Calculations on HgMg3S2Se2 (space group P3m1) with r²SCAN+D3(BJ) yield an arithmetic mean of the Voigt and Reuss shear moduli of 16.88 GPa, an isotropic Young's modulus in the Voigt–Reuss–Hill (VRH) scheme of 46.00 GPa, a C11 of 80.69 GPa, a C12 of 48.31 GPa and a C13 of 39.48 GPa.
With DFT-r2SCAN, we obtain for Se (space group C2/m, no. 12) (at a pressure of 1 GPa) a mean Fermi speed of 5.940 10⁵ m/s.
Calculations on AuBiSe2 (space group P3m1, no. 156) (at a pressure of 8 GPa) with DFT-PBE yield a cell volume per atom of 23 Å^3/atom.
With DFT-PBE, we obtain for rutile HfO2 (space group P42/mnm) a cell volume per atom of 13 Å^3/atom. When HfO2 (P21/c) is measured, the volume is 11.53 Å³/atom (diffraction).
With PW91, we obtain for BiSb3Si4O14 (space group R-3m) a conduction-band effective mass of 0.39 m0.
With DFT-r2SCAN, we obtain for GaLiMo2O8 (space group P-1, no. 2) (ε_biax = -2.4% in the (010) plane) a cell volume per atom of 13 Å^3/atom. When unstrained GaLiMo2O8 (P-1) is measured, the volume is 12.93 Å³/atom (293 K, diffraction).
With DFT-PBE, we obtain for xenotime-type O4PSc (ε_biax = -1% in the (001) plane) a lowest Γ-point phonon frequency excluding acoustic modes (imaginary reported as negative) of 123.2 1/cm, a mean high-frequency relative permittivity of 3.823, a polarization-averaged long-wavelength refractive index of 1.955 and a linear birefringence (e-ray index minus o-ray index) of 0.139.
With revPBE+D3(BJ), we obtain for GaInN2 (space group R3m, no. 160) a cell volume per atom of 14 Å^3/atom.
Calculations on InN (space group F-43m, no. 216) (ε_biax = -0.8% in the (001) plane) with DFT (LDA) yield a computed energy gap of 0.0 eV. Experimentally, unstrained InN (zincblende, F-43m) has a band gap of 0.61 eV (direct).
With DFT (LDA), we obtain for Ba2Br2CsP (space group P-6m2, no. 187) a formation energy of -1.7 eV per atom.
Calculations on rock-salt NSc ((001) plane strained biaxially by +2.4%, remaining dimensions unchanged) with PET-MAD-S 1.6 (machine-learned potential) yield a lowest Γ-point phonon frequency excluding acoustic modes (imaginary reported as negative) of 295.0 1/cm.
Calculations on N3Ta2V (space group Pmn21, no. 31) with PET-OMat-S (machine-learned potential) yield a cell volume per atom of 10 Å^3/atom.
Calculations on LuLaRu6Si4 (space group P6/mmm) (at 4.5 GPa) with DFT-PBE yield a D(E) averaged from about 0.4 eV below to about 0.4 eV above EF of 0.820 states/eV per atom.
With DFT-PBE, we obtain for Ag2O2Pb (space group C2/c, no. 15) (ε_biax = -1.5% in the (001) plane) a ΔE vs. the undeformed cell of 1.330 meV per atom and a mean biaxial stress (tension positive) of -0.626 GPa.
With MACE-MPA-0 (machine-learned potential), we obtain for AlAs4BGa2 (space group Pm, no. 6) a cell volume per atom of 21 Å^3/atom.
Calculations on a free-standing 2D crystal of BiSb5Te9 (+1% in-plane uniaxial strain perpendicular to the shortest lattice vector) with HSE06@PBE yield an IP of 5.3 eV.